DFT results

Compound & Symmetry & Case & Theory & Remark & Result & experiment \\
\hline
Pd$_{4}$NiCuSn$_{2}$ & Pmmm & - & r2SCAN & - & cell parameter a 3.894 Å; b-axis length 4.029 Å; lattice parameter c 7.704 Å; D$_{calc}$ 10.79 g/cm^3; mean nearest-neighbour (NN) spacing 2.695 Å; shortest Ni–neighbor distance in the first coordination shell 2.683 Å & - \\
ordered Cs$_{0.2}$Na$_{0.8}$Cl & Immm & - & TASK & - & CBM effective mass 0.50 m_0 & - \\
PbTa$_{2}$O$_{6}$ & P$\bar{3}$1m & - & PBEsol & - & lowest zone-centre optic mode frequency (negative when imaginary) 22.56 1/cm & - \\
Mg$_{4}$Sn$_{3}$GeP$_{8}$ & P1 & - & PET-MAD-S 1.6 (machine-learned potential) & - & G$_{VRH}$ 26.94 GPa; VRH-averaged elastic modulus E 70.38 GPa; Poisson's ratio (Voigt–Reuss–Hill average) 0.306; polycrystalline longitudinal sound velocity 5.420 km/s; transverse elastic wave velocity in the polycrystal 2.865 km/s; Debye temperature from elastic constants 328.4 K & - \\
CrNiSn & F$\bar{4}$3m & - & PBEsol+SOC & not the ground state & computed band-gap energy 0.00 eV & - \\
Na$_{5}$H$_{4}$F & R$\bar{3}$m & +0.5% biaxial strain in the (0001) plane & HSE06 & - & computed minimum direct band gap 5.396 eV; energy difference ΔE with respect to the unstrained lattice 0.100 meV atom⁻¹; half-trace of the in-plane stress tensor (compression negative) 0.317 GPa & - \\
Nb3BC3 & Imm2 & - & PET-OMat-S (machine-learned potential) & - & V/N 10.8 Å3/atom & - \\
VRh & Cmmm & - & PET-OMat-S (machine-learned potential) & - & V/N 13.7 Å3/atom & VRh (P4/mmm): volume 13.58 Å³/atom (diffraction) \\
SiP$_{4}$Se$_{7}$ & P$\bar{3}$m1 & - & HSE06 & doubtful & computed band-gap energy 0.26 eV & - \\
CrMoAs$_{2}$ & Pmc2$_{1}$ & at 4 GPa & r2SCAN & - & V/N 14.8 Å3/atom & - \\
IrNi$_{2}$Cu$_{2}$Al$_{5}$ & P4mm & - & optB88-vdW & - & mean density of states in a window of roughly ±0.2 eV centred on E$_{F}$ 0.274 states/eV per atom & - \\
Ba2AgSbO6 & I4/m & -1.2% uniaxial strain along [001] & HSE06 & - & cell parameter a 5.602 Å; lattice parameter c 9.193 Å; D$_{calc}$ 6.910 g/cm^3; mean nearest-neighbour (NN) spacing 2.139 Å; shortest Ag–neighbor distance in the first coordination shell 2.006 Å; longest Ag–X distance (X = first-shell neighbor) 2.006 Å & - \\
CO$_{2}$ & Fm$\bar{3}$m & - & HSE06 & - & computed band-gap energy 0.00 eV & - \\
ScHfAu$_{4}$Si$_{2}$ & Amm2 & -2.4% biaxial strain in the (001) plane & PBEsol & - & V/N 16.7 Å3/atom & - \\
alpha-N & Pa$\bar{3}$ & at 4 GPa & DD-PBE0 & - & computed band-gap energy 12.71 eV & N2 (Pa-3): optical gap 8.5 eV (film, 6 K, VUV absorption) \\
Ta5Cr4Mo & P4/mmm & - & r2SCAN+rVV10 & - & V/N 14.9 Å3/atom & - \\
Ca$_{2}$CoAlO$_{6}$ & C2/m & on the lattice of Ca2IrAlO6 & r2SCAN & - & mean nearest-neighbour (NN) spacing 1.997 Å; average Co-site bond length (6 nearest neighbors) 1.899 Å & - \\
MnFe$_{3}$Co$_{3}$Pt & Pmm2 & +1.6% biaxial strain in the (010) plane & r2SCAN & - & net magnetization 2.27 Bohr magnetons per atom & - \\
MgPb$_{3}$S$_{3}$Se & R3m & +1.5% biaxial strain in the (0001) plane & r2SCAN & - & computed band-gap energy 0.78 eV & - \\
InAl$_{2}$P$_{2}$As & Imm2 & - & PET-OMAD-S (machine-learned potential) & - & V/N 22.8 Å3/atom & - \\
LuF3 & Pmmn & - & HSE06 & - & CBM effective mass 0.57 m_0 & - \\
Li$_{2}$MnSiSe$_{4}$ & I$\bar{4}$2m & +1.5% biaxial strain in the (001) plane & HSE06 & - & V/N 23.6 Å3/atom & - \\
Nb2Pd4InGa & Pmmm & +2.25% shear strain between [001] and [100] & r2SCAN & - & mean nearest-neighbour (NN) spacing 2.731 Å; shortest Nb–neighbor distance in the first coordination shell 2.804 Å; longest Nb–X distance (X = first-shell neighbor) 2.926 Å & - \\
TaRu$_{3}$ & I4/mmm & on the lattice of TaAl3 & PBEsol & - & elastic constant C$_{13}$ 127.3 GPa; elastic constant C$_{33}$ 272.0 GPa; elastic constant C$_{44}$ 117.8 GPa; Poisson's ratio (Voigt–Reuss–Hill average) 0.286; polycrystalline longitudinal sound velocity 5.123 km/s; transverse elastic wave velocity in the polycrystal 2.807 km/s & - \\
TiVFeCo & F$\bar{4}$3m & +0.8% biaxial strain in the (001) plane & PBEsol & - & V/N 12.2 Å3/atom & - \\
ScHOSe & P2$_{1}$/m & on the lattice of LuHOSe & r2SCAN & doubtful & direction-averaged hole mass m$_{h}$ (harmonic mean) 0.733 m_0 & - \\
TaCoSi & Cmcm & - & r2SCAN & - & compression modulus 252 GPa & - \\
VMnFeGa & F$\bar{4}$3m & - & PBEsol & - & compression modulus 235 GPa & - \\
C28H16N2 & C2/c & - & DD-r2SCANH & doubtful: the k-mesh, or the interpolation on it, may be too coarse & computed band-gap energy 2.73 eV & - \\
FeRhIr4 & Amm2 & - & r2SCAN & - & net magnetization 0.52 Bohr magnetons per atom & - \\
Ba3V2O8 & R-3m & +1% uniaxial strain along [1-100] & DD-RSH-CAM & - & strong-absorption edge at α = 10 × 10⁴ cm⁻¹ 7.228 eV; reflectance at 589 nm 9.049 %; refractive index at 589 nm 1.861; extinction coefficient k at 589 nm 0.000; refractive index at 193 nm 2.233; extinction coefficient k at 193 nm 0.000 & - \\
Zr4FeCu3 & P4/mmm & - & SevenNet-0 (machine-learned potential) & doubtful: it relaxed to a cell whose proportions differ from the given one's by over 8% & V/N 17.1 Å3/atom & - \\